First-principles data

B2O3 (space group I213) by r2SCAN => ρ 0.53 g/cm3, E_compound − E_competing phases 38 meV/atom, E_coh per atom 6.69 eV atom⁻¹; vs expt.: B2O3 (amorphous, vitreous): density 1.8766 g/cm³ (273 K); B2O3 (phase not stated): cohesive energy 754.43 kcal/mol (single crystal, atomization enthalpy at 298.15 K)
tetragonal Ca4Mn4Sn3Sb (space group P4mm, No. 99) by r2SCAN => total magnetic moment per atom 0.00 μ_B/atom
rhombohedral MgAl2S4 (space group R-3m, No. 166) by HSE06+D3 => highest Γ-point phonon frequency without LO–TO splitting (HSE06) 614 cm-1, relative contribution of the most intense peak to the total infrared intensity at the HSE06 level 50 %, HSE06 integrated intensity of the strongest infrared band 1581 km/mol per formula unit, total IR intensity per unit volume (HSE06) 22.93 km/mol per Å³, wavenumber of the most intense infrared band calculated with HSE06 379 cm-1
monoclinic BeGa2GeN4 (space group Pc, No. 7) by r2SCAN => BTE-calculated LTC along the a axis at 300 K using r2SCAN 70.18 W/m·K, component of the lattice thermal conductivity tensor along b at 300 K (DFT-r2SCAN, BTE) 61.86 W/m·K, κL along c at 300 K (r2SCAN-BTE) 69.42 W/m·K, Λ at κ_cum/κL = 0.5 (r2SCAN phonon BTE, 300 K) 284.2 nm, lattice contribution to the thermal conductivity at 300 K (directional average, single isotope per element, r2SCAN + BTE) 74.86 W/m·K, Γ_4ph/Γ_total of heat-carrying phonons at 300 K (r2SCAN, BTE) 1.7 %
Li2Ti3Pd2AuIn3 (space group Imm2), (110) surface by r2SCAN => surface energy 1.40 J/m²
hexagonal MoTc2C2 (space group P63/mmc, No. 194), (20-25) slab by r2SCAN => surface energy 3.37 J/m²
monoclinic ZnN2O2F4 (space group C2/m, No. 12) by the Bethe-Salpeter equation for an X-ray absorption spectrum (on r2SCAN's bands) => BSE absorption cross-section at the first N K-edge peak 16.99 Mb
hexagonal HgGa2S2 (space group P-6m2, No. 187) by r2SCAN => volume 24.8 Å³ per atom
orthorhombic InGaN2 (space group Pna21, No. 33) by r2SCAN => total magnetic moment per atom 0.00 μ_B/atom
trigonal Ti2WC3 (space group P-3m1, No. 164) by r2SCAN => ρ 8.59 g/cm3, E_compound − E_competing phases 74 meV/atom, E_coh per atom 7.37 eV atom⁻¹, total DOS at the Fermi energy 0.27 per eV per atom
Ag3Au3Ge10P12 (space group R3m), temperature: 300 by Boltzmann equation in r2SCAN+rVV10 => mean fractional phonon linewidth at T = 300 K from r²SCAN Boltzmann transport calculations 8.37 %
tetragonal CdIn2SnP4 (space group I-4, No. 82), (100) slab by r2SCAN+rVV10 => surface energy 0.90 J/m²
orthorhombic Ta2Nb4PtAl (space group Pmmm, No. 47), (201) slab by r2SCAN => surface energy 2.47 J/m²
hexagonal BaMgZn4 (space group P6/mmm, No. 191) by r2SCAN => volume 22.0 Å³ per atom
CuCrS2 (space group P3m1) by r2SCAN+rVV10 => largest local moment 2.78 μ_B, saturation magnetisation μ_0M_s 0.00 T, E(lowest non-FM order) − E(FM) -7.5 meV per magnetic atom; vs expt.: CuCrS2 (R3m): ordered moment 2.37 μB (for Cr, by neutron diffraction)
MoO3-II (space group P21/m) by the Bethe-Salpeter equation (on r2SCAN's bands) => S1 exciton binding energy (BSE) 0.976 eV, exciton singlet–triplet splitting 247.7 meV, oscillator strength of the first bright exciton along its strongest polarization direction 0.4 per nm³, total oscillator strength of the first bright excitonic transition 0.14 per nm³, energy spacing from the lowest singlet exciton (S1) to the first nondark one 0.000 meV, energy separation from S1 to the first bright excitonic state 0.000 meV
orthorhombic HgTiMoO6 (space group Pbcn, No. 60) by r2SCANh => volume 12.0 Å³ per atom
YMn2H (space group C2) by r2SCAN => formation enthalpy -0.21 eV atom⁻¹
Ba2N (space group I4/mcm) by r2SCAN+rVV10 => volume 34.1 Å³ per atom; vs expt.: Ba2N (R-3m): volume 35.03 Å³/atom (293 K, diffraction)
hexagonal Sc3B5C (space group P-62m, No. 189), (30-32) slab by r2SCAN => WF 3.46 eV
tetragonal Ta2Tc5Ge2 (space group I4/mmm, No. 139) by r2SCAN => ρ 12.38 g/cm3, E_coh per atom 6.42 eV atom⁻¹, total DOS at the Fermi energy 0.23 per eV per atom
FeCoNi2 (space group I4/mmm), (112) surface by r2SCAN => surface energy 2.35 J/m²
monoclinic TlBi (space group P21/m, No. 11) by r2SCAN+rVV10 => formation enthalpy 0.01 eV atom⁻¹
monoclinic GeW2O6 (space group P21/c, No. 14) by r2SCAN+U => shear elastic modulus 109 GPa, Young's modulus 285 GPa
cubic ScNiAs (space group F-43m, No. 216) by r2SCAN => shear elastic modulus 76 GPa, Young's modulus 189 GPa
monoclinic Sc5HfN5 (space group C2/m, No. 12) by r2SCAN => volume 12.5 Å³ per atom
Zn2BiSb3 (space group P212121) by r2SCAN+rVV10 => calculated minimum direct energy gap 0.92 eV
tetragonal AcHO (space group P4/nmm, No. 129), (001) slab by r2SCAN => valence band maximum below the vacuum level 5.21 eV
monoclinic BaB6O4N4 (space group C2/c, No. 15) by HSE06 => formation enthalpy -2.00 eV atom⁻¹
trigonal Ta2MoCN2 (space group P3m1, No. 156) by r2SCAN => incompressibility 357 GPa
Ti3CdC2 (space group P3m1) by r2SCAN (remark: the magnetic order is undecided) => largest local moment 0.13 μ_B, saturation magnetisation μ_0M_s 0.00 T, spin polarization ratio at the Fermi energy (absolute value) 1 %, E(lowest non-FM order) − E(FM) 0.0 meV per magnetic atom
rhombohedral CoCrO3 (space group R3c, No. 161) by r2SCAN => shear elastic modulus 136 GPa, Young's modulus 346 GPa